DFT results

Crystal & Symmetry & Case & Method & Remark & Result & experiment \\
\hline
SnO2 & Fddd, #70 & - & GGA-PBEsol & - & mean atomic volume 13.8 Å^3/atom & SnO2 (P42/mnm): volume = 11.97 Å³/atom (diffraction) \\
Ca2La4Sn2CN & I4/mmm, #139 & - & r²SCAN+rVV10 & - & density of states N(E) averaged over approximately E_F ± 0.4 eV 0.313 states/eV per atom & - \\
CdZn3S3Te & Cm & - & OFR2 & - & mean atomic volume 22.6 Å^3/atom & - \\
Ta2WMoC4 & Amm2 & - & GGA-PBEsol & - & min. optical phonon freq. at Γ (imag. as negative) 131.8 cm⁻¹; electron-phonon coupling strength λ 0.768; mean free path of electrons at 300 K 2.842 nm & - \\
MgNi2Sb & Fm-3m & - & HSE & without LO-TO splitting & highest optical phonon frequency at Γ 279 cm⁻¹ & - \\
CuAu-type CuInS2 & - & - & HSE & without LO-TO splitting & highest optical phonon frequency at Γ 307 cm⁻¹ & CuInS2 (I-42d): highest zone-centre phonon = 328 cm⁻¹ (infrared spectroscopy) \\
Sc3AlO & P63/mmc, #194 & - & MACE-MPA-0 (machine-learned potential) & - & min. optical phonon freq. at Γ (imag. as negative) 95.40 cm⁻¹ & - \\
TiRuRhAl & F-43m, #216 & - & r²SCAN & without LO-TO splitting & highest optical phonon frequency at Γ 324 cm⁻¹ & - \\
ScAuGe & F-43m, #216 & uniaxial strain ∥ [111]: -0.8% & r²SCAN & - & length of lattice vector a 6.231 Å; theoretical density 8.638 g/cm^3; average distance from each atom to its closest neighbor 2.686 Å; shortest Sc–X distance (X in the first shell) 2.693 Å; longest Sc–X distance (X = first-shell neighbor) 2.700 Å; mean transverse normal strain 0.211 % & - \\
Pb2SnS3 & Immm, #71 & (010)-plane biaxial strain: +1% & AM05 & - & strain-induced change in total energy 2.351 meV per atom; mean in-plane stress σ_∥ (positive = tensile) 1.424 GPa & - \\
MoPt2Au2 & P-3m1, #164 & - & SevenNet-l3i5 (machine-learned potential) & - & enthalpy of formation -0.06 eV per atom & - \\
SnPtSe4 & Imma, #74 & - & r²SCAN & - & length of lattice vector a 7.501 Å; unit-cell edge length b 7.697 Å; unit-cell edge length c 10.63 Å; theoretical density 6.816 g/cm^3; average distance from each atom to its closest neighbor 2.554 Å & - \\
Cu2HgSnTe4 & I-42m, #121 & under +2.25% shear between [110] and [001] & GGA-PBEsol & - & min. optical phonon freq. at Γ (imag. as negative) 36.07 cm⁻¹ & - \\
AgCuBr6 & P312, #149 & - & SevenNet-l3i5 (machine-learned potential) & doubtful: it relaxed to a cell whose proportions differ from the given one's by over 8% & second-order elastic constant C11 24.79 GPa; second-order elastic constant C12 19.95 GPa; second-order elastic constant C13 15.98 GPa; second-order elastic constant C33 22.56 GPa; second-order elastic constant C44 -5.72 GPa & - \\
AlSnTe3 & P-31m & - & r²SCAN+rVV10 & - & length of lattice vector a 7.135 Å; unit-cell edge length c 7.319 Å; theoretical density 5.440 g/cm^3; average distance from each atom to its closest neighbor 2.773 Å; shortest Te–X distance (X in the first shell) 2.762 Å; longest Te–X distance (X = first-shell neighbor) 2.847 Å & - \\
Li2TlAlSe2S2 & C2, #5 & - & HSE & without LO-TO splitting & highest optical phonon frequency at Γ 449 cm⁻¹ & - \\